DFT results

compound	symmetry	case	experiment	method	remark	result
IrPt2Pd	P4/mmm	-	-	HSE	-	Debye characteristic temperature from elastic data 281.7 K
Cu10InSn	C2/m	-1.6% biaxial strain in the (010) plane	-	r²SCAN	-	min. optical phonon freq. at Γ (imag. as negative) 40.00 cm^-1
MgSc2Se4	R-3m	-	MgSc2Se4 (Fd-3m): band gap 2.3 eV (powder, optical absorption)	rVV10	-	calculated bandgap energy 1.42 eV
Ag2ZnSiO4	I-4	-	-	SevenNet-l3i5 (machine-learned potential)	without LO-TO splitting	highest optical phonon frequency at Γ 832 cm^-1
InMgNiSc2	Cmcm	-	-	r2SCAN+rVV10	doubtful: the cell and its end members may not have kept one structure	ΔH_mix relative to Mg2Sc2Ni (I4/mmm) and In2Sc2Ni (I4/mmm) -84.67 meV per atom
CaCo2Si2	I4/mmm	-	-	MACE-MPA-0 (machine-learned potential)	-	cell volume per atom 15.1 A^3/atom
gamma''-NbNi3	I4/mmm	-	-	MS0	-	near-Fermi-level density of states (DOS, window half-width ≈ 0.4 eV) 0.495 states/eV per atom
GeIrLa	I41md	-	-	GGA-PBEsol	-	formation energy -0.81 eV atom⁻¹
GeHfN2O	I4mm	keeping the HfZrN2O lattice	-	WC	-	near-Fermi-level density of states (DOS, window half-width ≈ 0.2 eV) 0.072 states/eV per atom
ordered InAs0.5P0.25Sb0.25	I-4	(001) in-plane biaxial strain of +2%, no out-of-plane cell relaxation	-	r²SCAN	-	min. optical phonon freq. at Γ (imag. as negative) 55.45 cm^-1
Al3Ni	Pmmm	-	-	BEEF-vdW	-	min. optical phonon freq. at Γ (imag. as negative) 143.2 cm^-1
MgPd2Ru	P4/mmm	-	-	HSE	without LO-TO splitting	highest optical phonon frequency at Γ 295 cm^-1
ordered CdSi0.5Ge0.5PBi	C2	-	-	GGA-PBEsol	-	cell volume per atom 26.7 A^3/atom
Se5SnZn4	Imm2	ε_biax = -0.5% in the (001) plane	-	DD-RSH-CAM	-	calculated smallest direct gap 1.870 eV
AcCsSeTe	R3m	uniaxial [0001] strain of -0.8%	-	GGA-PBEsol	-	energy difference ΔE with respect to the unstrained lattice 0.279 meV per atom; applied uniaxial stress (σ > 0 for tension) -0.274 GPa
Mg2WAu3	P4/mmm	-	-	r²SCAN	-	near-Fermi-level density of states (DOS, window half-width ≈ 0.2 eV) 0.419 states/eV per atom; orientationally averaged unscreened plasma frequency 6.004 eV; intraband plasma frequency ω_p (E ∥ ab) 6.705 eV; free-carrier plasma energy in the c direction 4.271 eV; direction-averaged resistivity scaling figure of merit (ρ_0λ) 11.06 10⁻¹⁶ Ω m²; ρ_0λ within the basal plane 9.501 10⁻¹⁶ Ω m²